With r²SCAN+U, we obtain for Ba₂Bi₂CuMgF₁₄ (#15) a volume per atom of 15.1 A^3/atom.
Calculations on PdAlF₆ (#2) with r2SCAN meta-GGA yield a volume per atom of 11.5 A^3/atom.
With r2SCAN meta-GGA, we obtain for Ag2Ga3 (P-3m1) a volume per atom of 18.7 A^3/atom.
With r2SCAN meta-GGA, we obtain for DyTiO3Cl (C2/m) a volume per atom of 14.8 A^3/atom.
With r2SCAN meta-GGA, we obtain for Ti₂VFe (#123) a volume per atom of 14.3 A^3/atom.
Calculations on Li₂CuI₄ (#111) with r²SCAN+rVV10 yield a volume per atom of 33.2 A^3/atom.
Calculations on NdPt₃B (#99) with r2SCAN meta-GGA yield a volume per atom of 16.4 A^3/atom. In the lab, it shows a volume of 16.06 Å³/atom (diffraction).
With r²SCAN+rVV10, we obtain for CsNa₂Tl₃Cl₆ (#12) a volume per atom of 29.9 A^3/atom.
Calculations on Ba₅In₂P₆ (#55) with r²SCAN+rVV10 yield a volume per atom of 29.9 A^3/atom.
With r2SCAN meta-GGA, we obtain for Li₄PtCrO₆ (#5) a volume per atom of 8.7 A^3/atom.
With r2SCAN meta-GGA, we obtain for ordered Ba₀.₂₅Sr₀.₂₅Ca₀.₅In (#166) a volume per atom of 32.2 A^3/atom.
With r²SCAN+rVV10, we obtain for Tl₃YBi₂Te₆ (#12) a volume per atom of 34.6 A^3/atom.
Calculations on Na₂SmSbS₄ (#10) with r2SCAN meta-GGA yield a volume per atom of 23.3 A^3/atom.
With r2SCAN meta-GGA, we obtain for samarium iodate (#14) a volume per atom of 15.8 A^3/atom.
With r²SCAN+U+rVV10, we obtain for RbBiCo₂Cl₈ (#148) a volume per atom of 26.8 A^3/atom.
Calculations on FrRa2Nb3O10 (P4/mmm) with r2SCAN meta-GGA yield a volume per atom of 16.2 A^3/atom.
Calculations on La₂AuAl (#123) with r2SCAN meta-GGA yield a volume per atom of 27.4 A^3/atom.
With r2SCAN meta-GGA, we obtain for Ca₂Pd₃Au₃ (#47) a volume per atom of 17.9 A^3/atom.
Calculations on Ba₂RhGa (#160) with r²SCAN+rVV10 yield a volume per atom of 36.5 A^3/atom.
Calculations on Ni8Pt2Sb (C2/m) with r2SCAN meta-GGA yield a volume per atom of 12.2 A^3/atom.
Calculations on VRuB3 (Cmcm) with r2SCAN meta-GGA yield a volume per atom of 8.6 A^3/atom.
With r2SCAN meta-GGA, we obtain for Ba3Al2O5Cl2 (I213) a volume per atom of 19.3 A^3/atom.
With r2SCAN meta-GGA, we obtain for Sr₃Ir₂Zn₃ (#63) a volume per atom of 24.2 A^3/atom.
With r²SCAN+rVV10, we obtain for Tl₅AgI₄Br₂ (#38) a volume per atom of 40.7 A^3/atom.